When Ti3Ru2PtFe3Al3 [Imm2, no. 44] is calculated with r2SCAN meta-GGA, the volume is 13.2 Å³ per atom. When SiO2 (silicon(IV) oxide) [C2, no. 5] is calculated with non-SCC DFTB (tight binding), the volume is 14.2 Å³ per atom. Measurements on SiO2 (P3121) find a volume of 12.58 Å³/atom (diffraction). When GaAl5P5As [Cm, no. 8] is calculated with r2SCAN meta-GGA, the volume is 20.9 Å³ per atom. When Ti2MoC2Si [P63mc, no. 186] is calculated with r2SCAN meta-GGA, the volume is 11.8 Å³ per atom.